Calculated properties

copper strontium tin selenide (Cu2SrSnSe4) (I-42m); PBEsol; volume per atom 24.2 Å^3/atom
FeAlSn (I4mm), +2.25% biaxial strain in the (001) plane; PBEsol; volume per atom 15.5 Å^3/atom
Tl-Al-Sn compound Tl3AlSn4 (Cmmm); r2SCAN; volume per atom 27.6 Å^3/atom
PdPtB (P2/m), +0.75% biaxial strain in the (001) plane; PBEsol; volume per atom 12.7 Å^3/atom
Ru-Ag-Cu compound Ru2AgCu5 (P3m1); PET-OMat-S (machine-learned potential); volume per atom 13.2 Å^3/atom
Ba-La-Co-Cu compound Ba3La6CoCu2 (P-31m), P-31m order with 67% unlike pairs; r2SCAN; volume per atom 39.0 Å^3/atom
C15 Fe2Zr; MACE-MPA-0 (machine-learned potential); volume per atom 14.7 Å^3/atom [measured: volume = 14.83 Å³/atom (diffraction)]
BiLa2AsO4Te2 (Amm2); PBEsol; volume per atom 19.7 Å^3/atom
Mn-Fe-Pt-Ni compound MnFePtNi (Imm2); PBEsol; volume per atom 12.1 Å^3/atom
uranium silicide (U3Si) (I4/mmm), started as C2/m; PET-OMat-S (machine-learned potential); volume per atom 19.1 Å^3/atom [measured: U3Si (Pm-3m): volume = 20.52 Å³/atom (diffraction)]
copper mercury tin sulfide (Cu2HgSnS4) (I-42m), at 2 GPa; PBEsol; volume per atom 20.4 Å^3/atom
Ba3Al2GeSi (Imm2); PBEsol; volume per atom 30.7 Å^3/atom
magnesium chromium fluoride (MgCrF6) (R-3); PBEsol; volume per atom 12.4 Å^3/atom [measured: volume = 12.29 Å³/atom (diffraction)]
Ta-Cr-Ru compound Ta2Cr3Ru (R-3m); MS0; volume per atom 13.8 Å^3/atom
Ti-Li compound Ti5Li3 (P4/mmm); PBEsol; volume per atom 17.4 Å^3/atom
Nb2Hf2CN (P3m1); PBEsol; volume per atom 14.5 Å^3/atom
molybdenum ruthenium iridium oxide (MoRuIrO6) (P3m1); r2SCAN; volume per atom 9.7 Å^3/atom
barium lead telluride (Ba2PbTe3) (P-3m1), +1% biaxial strain in the (0001) plane; PBEsol; volume per atom 39.3 Å^3/atom
Au-Sn compound AuSn (Cmmm); PET-MAD-S 1.6 (machine-learned potential) (remark: doubtful); volume per atom 21.6 Å^3/atom [measured: AuSn (P63/mmc): volume = 22.35 Å³/atom (diffraction)]
zinc telluride (ZnTe) (P63/mmc), at 4 GPa; HSE06; volume per atom 26.9 Å^3/atom [measured: ZnTe (F-43m) at ambient pressure: volume = 28.22 Å³/atom (diffraction)]
Ni2Ti2SiGe (P21/m), at 12 GPa; HSE06; volume per atom 12.5 Å^3/atom
C2H6N4Se2 (P21/c); r2SCAN+D3(BJ); volume per atom 11.3 Å^3/atom
Y4SeS2 (R-3m); rev-vdW-DF2; volume per atom 23.7 Å^3/atom
Hg6S5Se (C222); PET-OMat-S (machine-learned potential); volume per atom 27.6 Å^3/atom